Computed values

## C8H7BrO2 (P-1), under 4 GPa
r2SCAN+D4 results
volume: 8.7 Å³/atom
experiment: C8H7BrO2 (P-1) at ambient pressure: volume 10.70 Å³/atom (173 K, diffraction)